Formula & Symmetry & Case & Functional & Result & experiment \\
\hline
cubic AcSBr & F4̄3m & - & r²SCAN+rVV10 & density 6.04 g/cc; energy above the lowest-energy combination of other phases 113 meV atom⁻¹; crystal binding energy relative to isolated atoms 5.18 eV atom⁻¹ & - \\
chalcopyrite copper gallium ditelluride & - & - & r²SCAN+rVV10 & density 5.99 g/cc; energy above the lowest-energy combination of other phases -33 meV atom⁻¹; crystal binding energy relative to isolated atoms 3.36 eV atom⁻¹ & density 5.99 g/cm³ (chalcopyrite), cohesive energy 3.239 eV per atom (heat of atomization) \\
tetragonal CaBaSbH & P4/nmm & - & hybrid DFT (HSE06) & calculated bandgap 1.03 eV & - \\
(001)-oriented tetragonal Zn₅Cs₂O₆ surface & P4̄m2 & - & r²SCAN+rVV10 & γ_surf 0.57 J/m2 & - \\
tetragonal Ir₂CsAs₂ & I4/mmm & - & DFT (r2SCAN) & density 9.19 g/cc; crystal binding energy relative to isolated atoms 4.70 eV atom⁻¹; DOS(EF) 0.25 per eV per atom & - \\
trigonal Ta₂CSb₂ & P3̄m1 & - & DFT (r2SCAN) & density 10.43 g/cc; energy above the lowest-energy combination of other phases 89 meV atom⁻¹; crystal binding energy relative to isolated atoms 6.05 eV atom⁻¹; DOS(EF) 0.40 per eV per atom & - \\
La2Ru2Al & Immm & - & DFT (r2SCAN) & formation energy -0.40 eV atom⁻¹ & - \\
orthorhombic barium thorium oxide & Pnma & - & r²SCAN+rVV10 & volume 18.1 Å³ per atom & BaThO3 (Pm-3m): volume 17.98 Å³/atom (diffraction) \\
K2HfI6 & P-3 & (10-11) surface & rev-vdW-DF2 & γ_surf 0.15 J/m2 & - \\
orthorhombic ZnNiP & Pnma & - & DFT (r2SCAN) & total magnetic moment per atom 0.00 Bohr magnetons per atom & - \\
tetragonal Rh₂NdAs₂ & P4/nmm & - & DFT (r2SCAN) & volume 18.1 Å³ per atom & - \\
(0001)-oriented hexagonal Zr₂LiTe₃ surface & P6₃/mmc & - & r²SCAN+rVV10 & WF 2.72 eV & - \\